Task: estimate the HSE06 result for PdSrTe in F-43m.
Answer: calculated minimum direct band gap 0.956 eV

Q: What does PBE0-1/3 give for BeBa2N2 in I4/mmm?
A: The calculated minimum direct band gap is 2.961 eV.

Measurements on Al2O3 (sapphire, R-3c) find a band gap of 8.86 eV (perpendicular orientation).
Task: estimate the HSE06 result for Al2O3 in P63/mmc.
Answer: calculated minimum direct band gap 6.254 eV

Task: estimate the PBEsol result for Ga5ScN6 in P-4m2.
Answer: calculated minimum direct band gap 1.927 eV

Q: What does HSE06 give for Pb2BeMgAs4 in I-4?
A: The calculated minimum direct band gap is 0.378 eV and the hole conductivity effective mass (directional harmonic mean) is 0.091 m₀.

Q: What does HSE06 give for CaLiTeI in R3m?
A: The calculated minimum direct band gap is 3.818 eV.

Q: What does HLE17 give for TiNH in F-43m ([001]–[110] shear strain: +1.5%)?
A: The calculated minimum direct band gap is 0.868 eV.

Q: What does HSE06 give for AlIrTiMg in F-43m (+2.4% (001) biaxial strain)?
A: The calculated minimum direct band gap is 1.786 eV.

Q: What does SG4 give for Zn2HgCdSe4 in P-42m (at the lattice parameters of CdHgZn2S4)?
A: The calculated minimum direct band gap is 0.671 eV.

Task: estimate the r2SCAN result for SnAlMn in Pnma (+0.8% (001) biaxial strain).
Answer: calculated minimum direct band gap 0.861 eV

Measurements on unstrained Bi2O3 (β, tetragonal, P-421c) find a band gap of 2.58 eV.
Task: estimate the HSE06 result for α-Bi2O3 (+0.8% (001) biaxial strain).
Answer: calculated minimum direct band gap 3.614 eV

Q: What does HSE06 give for AlGaN2 in C2/m?
A: The calculated minimum direct band gap is 3.560 eV.

When unstrained BAs (zinc blende, F-43m) is measured, the smallest direct gap is 4.12 eV (300 K, spectroscopic ellipsometry).
Task: estimate the HSE06 result for zinc-blende BAs ([001] axis strained uniaxially by -1%).
Answer: calculated minimum direct band gap 3.999 eV

Experimentally, NaNbO3 (Pbcm) has a smallest direct gap of 4.45 eV (295 K, spectroscopic ellipsometry).
Task: estimate the TPSSh result for NaNbO3 in P4mm.
Answer: calculated minimum direct band gap 3.530 eV

Task: estimate the LC-ωPBE result for Ga2BP3 in Cmc21 ([010] axis strained uniaxially by +0.75%).
Answer: calculated minimum direct band gap 6.777 eV

Q: What does HSE06 give for MgCN2 in P63/mmc?
A: The calculated minimum direct band gap is 5.365 eV.

Q: What does GLLB-SC give for Ba2HfS4 in I4/mmm?
A: The calculated minimum direct band gap is 2.187 eV.

Task: estimate the HSE06 result for B3 BeS (-1% (110) biaxial strain).
Answer: calculated minimum direct band gap 6.816 eV

Experiment gives MgCl2 (R-3m) a band gap of 9.2 eV.
Task: estimate the r2SCAN+D3(BJ) result for α-MgCl2.
Answer: calculated minimum direct band gap 6.479 eV

Q: What does r2SCAN-L give for Ir3Rb2CsSe6 in Cm (at the lattice parameters of CsRb2Ir3S6)?
A: The calculated minimum direct band gap is 1.380 eV.

Q: What does HSE06 give for CdZn4S2Te3 in R3m (+1.6% biaxial strain in the (10-10) plane)?
A: The calculated minimum direct band gap is 1.174 eV, the total energy per atom referenced to zero strain is 3.972 meV/atom and the average in-plane stress (tensile positive) is 1.487 GPa.

Q: What does HSE06 give for CuBOSe in Cc (at 3 GPa)?
A: The calculated minimum direct band gap is 2.621 eV.

Q: What does HSE06 give for Cd2SSe in P-4m2?
A: The calculated minimum direct band gap is 1.749 eV.

In experiments on unstrained HfO2 (monoclinic, P21/c), the smallest direct gap is 5.61 eV (powder, 300 K, diffuse reflectance).
Task: estimate the r2SCAN result for tetragonal HfO2 (+2.4% (100) biaxial strain).
Answer: calculated minimum direct band gap 5.241 eV